Simulation summary

According to PET-OMAD-S (machine-learned potential), the (11-20) surface of GeSiCSn [P3m1] (5.6 Å film) has a surface energy per unit area of 1.07 J m⁻².
At the DFT-LDA level, the Cd1 Hg3 S3 Se3 Zn2(10-10) surface [P31m] (12.4 Å thick) (remark: doubtful: it includes the strain energy of another functional's geometry) shows a surface energy per unit area of 0.45 J m⁻².
According to PET-OMAD-S (machine-learned potential), Zn_In in CuAu-type CuInSe2 (on 1 of 8 sublattice sites) has a ΔE_sub of -0.11 eV.
At the SCAN level, Al_Hg in potarite (PdHg) (on 1 of 16 sublattice sites) (remark: doubtful: it includes the strain energy of another functional's geometry) shows a ΔE_sub of -1.36 eV.
At the PBE+D3(BJ) level, Al4 As3 B4 N4 Sb1 [P-6m2] shows a volume per atom of 15.8 Å³ per atom.
At the PBE0@PBE level, the Al1 In2 P2 Sb1(010) surface [Imm2] (10.6 Å thick) shows an ionization energy of 5.32 eV.
At the DFT (PBEsol) level, the Hf1 Pt1 Si2(010) surface [Pmc21] (20.4 Å thick) shows an avg. NN distance rNN of 2.533 angstrom, a film thickness (nucleus to nucleus) of 19.43 angstrom and a separation of the closest pair of atoms of 2.445 angstrom.
At the PBE+D3(BJ) level, Pt1 S4 Se2 Sn2 [P3m1] shows a Voigt–Reuss–Hill shear modulus of 24.81 GPa, a Young's modulus E in the Hill approximation of 62.02 GPa, a single-crystal elastic constant C11 of 139.0 GPa, a single-crystal elastic constant C12 of 40.93 GPa and a single-crystal elastic constant C13 of 22.57 GPa.
At the DFT (PBEsol) level, a (100)-oriented film of Ga2 Ta3 (approx. thickness 10 Å, Cd instead of the outermost Ga) shows a density of states within about 0.2 eV of the Fermi energy of 0.796 states/eV per atom.
Experimentally, SiC (F-43m) has a band gap of 2.2 eV (β (cubic, diamond-type)). According to hybrid DFT (HSE06), 3C-SiC [F-43m] has a theoretical bandgap of 2.25 eV.
According to HSE06@PBE, the F1 Hf1 N1(110) surface [F-43m] (5.4 Å thick) has an electron affinity of 1.68 eV.
According to PBE+D3(BJ), a two-dimensional crystal of Br2 I2 Pb1 Sr1 [C2/m] (1L) has an avg. NN distance rNN of 3.118 angstrom, an out-of-plane distance between the outermost atoms of 3.863 angstrom, a cell parameter a of 4.564 angstrom and a lattice parameter b of 7.865 angstrom.
In the lab, VP (P63/mmc) shows a formation enthalpy of -255.2 kJ/mol (298 K). At the PET-OMAD-S (machine-learned potential) level, NiAs-type VP shows a ΔEf of -0.92 eV per atom.
At the DFT (PBE) level, Si substituting for Ga in GaAs [P-3m1] (1 in 18) shows a density of states within about 0.4 eV of the Fermi energy of 0.462 states/eV per atom.
According to MACE-MPA-0+D3(BJ) (machine-learned potential), Cl substituting for S (site 3 of 5) in Hf3ZrS5Se3 [Pm] (1 in 10) has a ΔE_sub of -0.42 eV.
At the MACE-MPA-0 (machine-learned potential) level, the Sr2PbO4-type Cd2SnO4(010) surface (10.1 Å thick) shows a surface energy per unit area of 0.80 J m⁻².
According to DFT (PBE), the (010) surface of PbSO3 [P21/m] (10.6 Å film) (remark: doubtful: it includes the strain energy of another functional's geometry) has a surface energy per unit area of 0.30 J m⁻².
According to r2SCAN+rVV10, a neutral Se-on-Te antisite (site 1 of 3) in Sb4SeTe5 [P-1] (30-atom cell) has a theoretical electronic gap between occupied and empty levels of 0.094 eV.
At the DFT (PBEsol) level, Mg2TiSn3O10 [Cm] shows an electron effective mass m* of 0.46 m_e.
At the r2SCAN+rVV10 level, hcp Mg [P63/mmc] (remark: doubtful) shows a density of states within about 0.4 eV of the Fermi energy of 0.332 states/eV per atom.
According to DFT (r2SCAN), Sn_Ga (site 1 of 3) in B1 Ga1 N2 [P3m1] (on 1 of 12 sublattice sites) has a net spin magnetic moment per cell of 1 μB and a largest local spin magnetic moment μ_spin of 0.222 μB.
According to SevenNet-l3i5 (machine-learned potential), ordered LuAl0.5Ga0.5B4 [Amm2] has a B0 of 191 GPa.
At the DFT (PBEsol) level, V_Si× (next to 1 Ge and 3 Si) in ordered Si0.5Ge0.375Sn0.125 [P3m1] (32-atom cell, μi = μi(pure element)) shows an E_form of 0.62 eV.
According to DFT (PBEsol), Hf_Zr× in ordered Hf0.5Zr0.5 [P-6m2] (periodic cell with 36 atoms) has a density of states within about 0.4 eV of the Fermi energy of 0.978 states/eV per atom.
Experiment gives Si3N4 (P31c) an optical gap of 5.6 eV (powder, diffuse reflectance edge). According to HSE06+D3(BJ), α-Si3N4 has a theoretical largest energy gap near the Fermi level of 6.180 eV and a theoretical electronic gap between occupied and empty levels of 6.180 eV.
At the vdW-DF-C09 level, As_Se in rock-salt SrSe [Fm-3m] (on 1 of 16 sublattice sites) shows a net spin magnetic moment per cell of 1 μB and a largest local spin magnetic moment μ_spin of 0.531 μB.
At the DFT (PBEsol) level, Pd_Pt× (site 1 of 4) in Pd1 Pt3 Si2 [Amm2] (periodic cell with 36 atoms) shows a mean outward relaxation of the nearest neighbours around the defect of -0.013 angstrom and a maximum displacement of a host atom from its unrelaxed position of 0.041 angstrom.
According to DFT (PBEsol), V_Si× (next to 4 Si and 8 Ti) in Nb1 Si4 Ti3 [Pmmm] (periodic cell with 32 atoms) has a density of states within about 0.4 eV of the Fermi energy of 0.670 states/eV per atom.
As measured, the (110) surface of Te1 Zn1 (F-43m) has a surface energy of 0.56 J/m² ((110) face, fracture energy, fracture experiments). According to DFT (PBE), the Te1 Zn1(110) surface (17.5 Å thick) has a surface energy per unit area of 0.25 J m⁻².
According to PET-OMat-S+D3(BJ) (machine-learned potential), Ga substituting for C in SiCO4 [P21] (1 in 4) has a ΔE_sub of -1.34 eV.
At the DFT (PBE) level, a neutral Al interstitial in Ga3AlP4 [Amm2] (32-atom cell) shows a maximum displacement of a host atom from its unrelaxed position of 2.311 angstrom.
At the WC level, Ti3NiSi4 [Pm] shows a density of states within about 0.4 eV of the Fermi energy of 0.572 states/eV per atom.